Compound	Symmetry	Case	Method	Remark	Result
MgSn2O3	Pnma	-	a hybrid's calculation of manganese's light (HSE06 ΔSCF on r²SCAN+U's structure, scaled to measurement)	-	Mn²⁺ emission energy 1.81 eV
CClCs3O3	Pnma	-	r²SCAN+rVV10	-	mass per unit volume 3.90 g/cm³; decomposition energy (negative if stable) 72 meV atom⁻¹; atomization energy per atom 4.44 eV per atom
Ga2O6Se	P4_2/mnm	-	r²SCAN+rVV10	-	mass per unit volume 6.08 g/cm³; decomposition energy (negative if stable) 31 meV atom⁻¹; atomization energy per atom 4.32 eV per atom
AsHfZr (100) surface	Pnnm	slab: large	DFT-r2SCAN	-	meta-GGA (r2SCAN) adsorption energy for *H -1.37 eV; OH adsorption energy (r2SCAN) -2.859 eV; difference in adsorption energy (H minus OH) at the r2SCAN level 1.49 eV
GePd5Tb	P4/mmm	-	DFT-r2SCAN	-	enthalpy of formation -0.78 eV per atom
N12PtTa11 (01-12) surface	R32	-	DFT-r2SCAN	-	surface energy 2.16 J m⁻²
Ti2Nb2SiC3	P63/mmc	(10-12) surface	DFT-r2SCAN	-	work function Φ 3.85 eV
Bi4Pr2Zn	P-4m2	-	DFT-r2SCAN	-	enthalpy of formation -0.69 eV per atom
BeGeSb2	I-42d	-	r²SCAN+rVV10	-	average volume per atom 25.1 Å³/atom
O4SnTi	P-42_1m	-	an optimally tuned hybrid with spin-orbit coupling	-	calculated energy gap 3.87 eV
Mg16Ga8AsP7N32	Cm	(100) surface	DFT-r2SCAN	-	surface energy 1.56 J m⁻²
Ga16SSe31Te8 (001) surface	Cm	-	DFT-r2SCAN	may be polar	surface energy 0.46 J m⁻²